Simulation summary

[SevenNet-l3i5 (machine-learned potential)] C4H7I2NSe2 (space group Cc, monoclinic): formation energy = -0.1 eV per atom
[RPA@r2SCAN] CdCu2O3 (space group Cmmm) (remark: doubtful: it includes the strain energy of another functional's geometry): formation energy = -0.7 eV per atom
[r2SCAN] Ti2Cu6B (space group Fm-3m): density = 7.329 g/cm³, mean distance to the nearest neighbour = 2.163 Å, lattice constant a = 7.618 Å, mean distance from the Cu site to its first shell of neighbours = 2.011 Å
[PBEsol] NbScO4 (space group Cmmm, orthorhombic), ε = +1.6% along [100], all other strain components zero: hole mass (harmonic mean over directions) = 2.156 m_e, energy relative to the unstrained cell = 4.074 meV/atom, uniaxial stress, positive in tension = 7.320 GPa
[r2SCAN] AlSc3YN5 (space group Imm2, orthorhombic): lattice constant a = 3.177 Å, lattice constant b = 4.578 Å, lattice constant c = 15.94 Å, density = 4.597 g/cm³, mean distance to the nearest neighbour = 2.191 Å
[BEEF-vdW] Pb7S3SeTe3 (space group R3m), -4.5% biaxial strain in the (10-10) plane, other dimensions held (remark: doubtful: the gap is so narrow that the bands may be crossed or inverted): calculated band gap = 0.1 eV
[HSE06] Cu2YBaGe2 (space group P-3m1, trigonal): calculated band gap = 0.0 eV
[M06] Na3PS4 (space group Pmn2_1, orthorhombic): calculated smallest direct gap = 4.485 eV; vs experiment: Na3PS4 (P-421c): band gap 4.05 eV (powder, UV-vis diffuse reflectance)